Simulation summary

r2SCAN gives orthorhombic praseodymium scandate a cell volume per atom of 13.2 Å³/atom. In the lab, it shows a volume of 13.01 Å³/atom (298 K, diffraction). r2SCAN+U gives Ti4O5 (titanium oxide) (I4/m, #87) a cell volume per atom of 10.6 Å³/atom.